Calculated properties

GaIn7P7Sb in Cm, No. 8, neutral Sb_P (site 5 of 7), 32-atom cell; hybrid DFT (HSE06); theoretical largest E_g near the Fermi energy 0.548 eV; theoretical energy separation between the highest filled and lowest empty states 0.548 eV
Ga3N2P in Cm, No. 8, O_N (site 3 of 4), 1 in 12; hybrid DFT (HSE06); theoretical largest E_g near the Fermi energy 0.612 eV; theoretical energy separation between the highest filled and lowest empty states 0.000 eV
titanium triselenide in P2_1/m, No. 11, Te_Se (site 3 of 3), 1 in 24; B3PW91 (remark: doubtful); theoretical largest E_g near the Fermi energy 0.735 eV; theoretical energy separation between the highest filled and lowest empty states 0.735 eV
Lu4O9Sr3 in R3, No. 146, Ti_Lu (site 3 of 4), 1 in 8; DD-RSH-CAM (remark: doubtful); theoretical largest E_g near the Fermi energy 4.370 eV
tetragonal scheelite bismuth vanadate, Cr_V, 1 in 4; r2SCAN+rVV10; theoretical largest E_g near the Fermi energy 0.870 eV; theoretical energy separation between the highest filled and lowest empty states 0.234 eV
betaII-lithium manganese silicate, neutral V_O (site 3 of 3), 32-atom cell; DD-RSH-CAM; theoretical largest E_g near the Fermi energy 5.510 eV; theoretical energy separation between the highest filled and lowest empty states 5.510 eV; net μ_spin per cell 20 μB; highest spin moment of any atom 4.678 μB
kesterite-type CZTSe, Sb_Cu (site 1 of 2), 1 in 8; hybrid DFT (HSE06); theoretical largest E_g near the Fermi energy 0.388 eV; theoretical energy separation between the highest filled and lowest empty states 0.000 eV [experiment: undoped Cu2ZnSnSe4 (tetragonal (kesterite or stannite), I-4): band gap 0.95 eV (300 K, spectroscopic ellipsometry)]
HfTiGe2O8 in Pmmm, S substituting for O (next to 1 Ge and 2 Ti), 12.5% S; HSE12+SOC; theoretical largest E_g near the Fermi energy 1.159 eV; theoretical energy separation between the highest filled and lowest empty states 1.159 eV
F5Fr2OV in I4mm, No. 107, N_O, 1 in 4; hybrid DFT (HSE06) (remark: doubtful); theoretical largest E_g near the Fermi energy 1.986 eV
Cd4SeTe3 in Pc; hybrid DFT (HSE06); theoretical largest E_g near the Fermi energy 1.405 eV; theoretical energy separation between the highest filled and lowest empty states 1.405 eV
AsCuIn2S2 in I-4m2, No. 119, Se_S, 1 in 10; hybrid DFT (HSE06); theoretical largest E_g near the Fermi energy 0.704 eV; theoretical energy separation between the highest filled and lowest empty states 0.704 eV
HgS4Zn3 in P-43m, No. 215, Cl_S, 1 in 16; hybrid DFT (HSE06); theoretical largest E_g near the Fermi energy 2.231 eV; theoretical energy separation between the highest filled and lowest empty states 0.000 eV
Ga2TeS, sheet; HSE12s; theoretical largest E_g near the Fermi energy 2.124 eV; theoretical energy separation between the highest filled and lowest empty states 2.124 eV
AgBaNaSe4Sn in I-4, No. 82, Pb_Na, 1 in 4; hybrid DFT (HSE06); theoretical largest E_g near the Fermi energy 1.691 eV; theoretical energy separation between the highest filled and lowest empty states 0.000 eV
Au2F8Zn in P2_1/c, No. 14; hybrid DFT (HSE06); theoretical largest E_g near the Fermi energy 3.920 eV; theoretical energy separation between the highest filled and lowest empty states 3.920 eV
AuIN2Sr4 in R-3m, No. 166, Te_I, 1 in 4; hybrid DFT (HSE06) (remark: doubtful: a hybrid seldom loses a moment, so this one has probably kept a false state from its start); theoretical largest E_g near the Fermi energy 1.197 eV; theoretical energy separation between the highest filled and lowest empty states 0.000 eV; net μ_spin per cell 0.000 μB; highest spin moment of any atom 0.000 μB